DFT results

An iodine dopant on a selenium site in a sheet of SnSeTe (8.33% I-doped) was studied in PBE (remark: doubtful), where its work function equals 5.2 eV.
Within LDA, a zinc dopant on an indium site (site 3 of 4) in orthorhombic In5Sc3N8 (space group Cmm2, #35) (20% Zn-doped) (remark: doubtful) is found to have a net μ_spin per cell of 0.092 μB and a max. atomic spin moment ms of 0.022 μB.
Within LDA, the (11-20) surface of hexagonal MoIr (space group P-6m2, #187) (film thickness 5.5 Å) is found to have a density of electronic states g(E) within roughly 0.2 eV on either side of the Fermi level of 1.100 states/eV per atom.
The (010) surface of Cd2ZnTe3 (space group Imm2) (6.7 Å film) was studied in HSE06@PBE, where its ionization potential (IP) equals 5.5 eV.
The (110) surface of CsCl-type caesium iodide (space group Pm-3m, #221) (film thickness 16.5 Å) was studied in r2SCAN (remark: doubtful: it includes the strain energy of another functional's geometry), where its surface energy equals 0.1 J m⁻².
Within r2SCAN, an arsenic dopant on a selenium site (site 1 of 3) in rhombohedral Mg4TeSe3 (space group R3m, #160) (biaxially strained by -3% in the ordered crystal's own (0001) plane, 1 out of 12) (remark: doubtful: the moment doesn't fit the electron count, so bands are partly filled on this k-mesh) is found to have a net μ_spin per cell of 0.556 μB and a max. atomic spin moment ms of 0.156 μB.
Within PBE, rhombohedral NaLiTaNbO6 (space group R3, #146) is found to have a density of 5.651 g/cm3, an average nearest-neighbor distance ⟨dNN⟩ of 1.976 Å, an a-axis lattice constant of 5.401 Å, a lattice constant c of 13.95 Å, an avg. distance from Li to its 6 NNs of 2.237 Å and an avg. distance from Na to its 6 NNs of 2.437 Å.
tetragonal Mn2NiZn (space group P4/mmm, #123) was studied in PET-OMat-S (machine-learned potential), where its c44 equals 100.3 GPa.
Within PBEsol, trigonal MgZn2S2Se (space group P3m1, #156) is found to have a conduction-band effective mass of 0.16 m_0.
Within PBEsol, the neutral nitrogen self-interstitial in cubic AlN (aluminium nitride) (space group F-43m, #216) (32-atom host supercell, Al-rich regime) is found to have a formation energy of 8.2 eV.
Within HSE06@PBE, the (11-20) surface of trigonal HfSiC2 (space group P3m1, #156) (film thickness 8.3 Å) is found to have an electron affinity of 2.2 eV.
A 2D slab of triclinic As2S3 (arsenious sulfide) (space group P-1, #2) (1 ML) was studied in PBEsol+D3(BJ) (remark: doubtful: it includes the strain energy of another functional's geometry), where its cleavage energy equals 0.6 J m⁻².
Within PBEsol, LaSc3 (space group Pm-3m) is found to have a V/N of 26 Å3/atom.
A neutral carbon monovacancy (site 2 of 4) in rhombohedral NbSi3C4 (space group R3m, #160) (32-atom simulation cell) was studied in rev-vdW-DF2 (remark: doubtful: the average over energy may be far from the value at the Fermi level itself, and can even change the other way), where its density of electronic states g(E) within roughly 0.4 eV on either side of the Fermi level equals 0.259 states/eV per atom.
monoclinic HfVO4 (space group Pc, #7) was studied in PBE, where its a-axis lattice constant equals 4.913 Å, its b-axis length equals 4.937 Å, its lattice constant c equals 5.354 Å, its density equals 7.551 g/cm3, its average nearest-neighbor distance ⟨dNN⟩ equals 1.911 Å and its ∠(a, c) of the conventional cell equals 96.27 deg.
Within WC, rhombohedral Rb2O6IBr (space group R3m, #160) is found to have a heat of formation of -1.0 eV atom⁻¹.
Within PET-MAD-S 1.6 (machine-learned potential), a neutral phosphorus monovacancy in tetragonal Na2Re2AsP (space group P4mm, #99) (referenced to the elemental phases, 24 atoms per supercell, biaxial ε∥ = +3% in (001)) is found to have a formation energy of 3.3 eV.
Within PET-OMat-S (machine-learned potential), the (110) surface of zinc blende SnGe (8.6 Å slab, dangling bonds saturated with H) is found to have a surface formation energy with respect to the bulk and H2 molecules of 0.341 J m⁻².
Within HSE06@PBE, the (010) surface of Mg2ZnSi3N6 (space group Cm) (4.6 Å film) is found to have a theoretical bandgap energy of 2.3 eV.
Measurements on LiTaO3 (R3c) find a volume of 10.56 Å³/atom (diffraction). Within PET-MAD-S 1.6 (machine-learned potential), ferroelectric LiTaO3 (space group R3c) is found to have a V/N of 10 Å3/atom.
monoclinic LuAlO3 (lutetium orthoaluminate) (space group Cm, #8) was studied in PBE+D3(BJ), where its theoretical largest energy gap near the Fermi level equals 3.543 eV and its theoretical HOMO-LUMO gap equals 3.543 eV.
Within LDA, the (010) surface of orthorhombic Zr2Ti2VN5 (space group Imm2, #44) (film thickness 6.5 Å) is found to have a net magnetization of 0.0 μ_B/atom.
Within r2SCAN, a neutral Ga vacancy (site 2 of 2) in β-Ga2Se3 (space group Cc) (30-atom cell) is found to have a net μ_spin per cell of 0.999 μB and a max. atomic spin moment ms of 0.239 μB.
Within PBE, a neutral oxygen monovacancy (site 5 of 6) in trigonal La3YO6 (space group P3m1, #156) (30-atom simulation cell, with respect to the elemental phases) is found to have a formation energy of 6.3 eV.
Within PBE, neutral antisite molybdenum on the tungsten sublattice in a sheet of WMoS4 (36-atom simulation cell) is found to have an ionization potential (IP) of 5.9 eV.
The (11-20) surface of rhombohedral MgNiO2 (space group R-3m, #166) (film thickness 6.0 Å) was studied in PBE, where its net magnetization equals 0.5 μ_B/atom.
A thin film exposing the (010) face of TiNbO4 (~10 Å thick ({110} of the parent tetragonal lattice), outermost O replaced by Se) was studied in PW91, where its density of electronic states g(E) within roughly 0.2 eV on either side of the Fermi level equals 0.620 states/eV per atom.
Within PBE, a chlorine dopant on a tellurium site (next to 3 Ti) in a sheet of TiPtSe2Te2 (1/8 substitution) (remark: doubtful) is found to have a work function of 5.1 eV.
rhombohedral Au4Ag (space group R-3m, #166) was studied in PBE, where its a-axis lattice constant equals 2.918 Å, its lattice constant c equals 36.41 Å, its density equals 16.62 g/cm3, its average nearest-neighbor distance ⟨dNN⟩ equals 2.918 Å and its shortest nearest-neighbor distance equals 2.918 Å.
Within LDA, orthorhombic Ti3MoN2 (space group Imm2, #44) (remark: doubtful: it includes the strain energy of another functional's geometry) is found to have a heat of formation of -1.4 eV atom⁻¹.
orthorhombic ZrTiSi4 (space group F222, #22) was studied in PBEsol, where its V/N equals 15 Å3/atom.
Within r2SCAN, a lanthanum dopant on a zirconium site in monoclinic ZrTiSe4 (space group P2/m, #10) ((100)-oriented, in-plane biaxial strain of +2.4%, 1 of 4 sites doped) is found to have a density of electronic states g(E) within roughly 0.4 eV on either side of the Fermi level of 0.178 states/eV per atom.